DFT results

compound  space group  observed  method  E_f [eV atom⁻¹]
Mg30NiAlO32  P4/mmm  -  r2SCAN+U  -2.97
RbPuTiBr6  Cc  -  r2SCAN+U+rVV10  -1.77
LaAgSe2  R-3m  -  r2SCAN+rVV10  -1.45
antifluorite Be2B  Fm-3m  formation enthalpy = -16.7 kcal/mol (298 K)  r²SCAN  0.05
In3Se  R-3m  -  r2SCAN+rVV10  -0.28
Sc2Rh3In2  R-3m  -  r²SCAN  -0.82
Sr2YRhO6  P21/c  -  r²SCAN  -2.54
Ca2Pd5Au5  Pmmm  -  r²SCAN  -0.49
CrZn2Al  P4/mmm  -  r²SCAN  -0.08
Ba5Pd2Zn5  C2/m  -  r²SCAN  -0.33
BiCrO3  R-3c  -  r2SCAN+U  -1.83
Sc5Rh6Sn  Cmmm  -  r²SCAN  -1.02
SrSO4  Pnma  formation enthalpy = -1467 kJ/mol (orthorhombic)  r²SCAN  -2.38
PrSmNBr3  C2/m  -  r2SCAN+rVV10  -2.10
FrBrCl2  R-3m  -  r2SCAN+rVV10  -1.31
K3RaBr4  P63/mmc  -  r2SCAN+rVV10  -1.92
ZrNiPb  F-43m  -  r²SCAN  -0.50
Tl2Cu2UTe4  C2/m  -  r2SCAN+rVV10  -0.50
CeClF3  C2/m  -  r²SCAN  -3.50
Li2FeO3  C2/m  -  r2SCAN+U  -1.86
Sc2Ni2Al  Immm  -  r²SCAN  -0.59
Cs2ThTe3  C2/m  -  r2SCAN+rVV10  -1.47
Ni2HfAl  P63/mmc  Ni2HfAl (Fm-3m): formation enthalpy = -232.8 kJ/mol (high-temperature direct synthesis calorimetry)  r²SCAN  -0.65
Sr4CrN4  Pnma  -  r²SCAN  -0.90
Cs5BaBr6  C2/m  -  r2SCAN+rVV10  -1.96
Sr2MgPuO6  P21/c  -  r²SCAN  -3.04
Ti6FeNi5  P2/m  -  r²SCAN  -0.32
K2MoS4  Pnma  -  r2SCAN+rVV10  -1.11
K2CdBrCl3  Immm  -  r2SCAN+rVV10  -1.80
YCo5Ga7  Imm2  -  r²SCAN  -0.29
Pd2Au3Bi2  P-1  -  r²SCAN  -0.08
CsRb(O2)Cl  Cm  -  r2SCAN+rVV10  -1.50